formula & symmetry & system & method & V/N [Å³/atom] & experimental value \\
\hline
CoCu$_{2}$ & I4/mmm, #139 & biaxially strained by +2% in the (110) plane & DFT-PBEsol & 11.2 & - \\
InGa$_{2}$Al$_{2}$N$_{5}$ & R3m, #160 & biaxially strained by -2.4% in the (11$\bar{2}$0) plane & PET-OMat-S (machine-learned potential) & 11.7 & - \\
ordered Si$_{0.5}$Ge$_{0.5}$ & Pmma, #51 & biaxially strained by -2% in the (100) plane & DFT-PBE & 21.4 & - \\
Sc$_{6}$ZnInC$_{2}$ & P4/mmm, #123 & - & DFT-PBEsol & 18.0 & - \\
zincblende GaP & - & - & DFT-PBE & 20.9 & volume = 20.24 Å³/atom (diffraction) \\
CaGa$_{2}$P$_{2}$ & P6$_{3}$/mmc, #194 & under 2 GPa & DFT-PBE & 20.8 & - \\
LaBaPI$_{2}$ & P$\bar{6}$m2, #187 & under 6 GPa & rVV10 & 39.3 & - \\
D022 NbAl$_{3}$ & - & biaxially strained by +1.5% in the (001) plane & DFT-PBEsol & 16.1 & - \\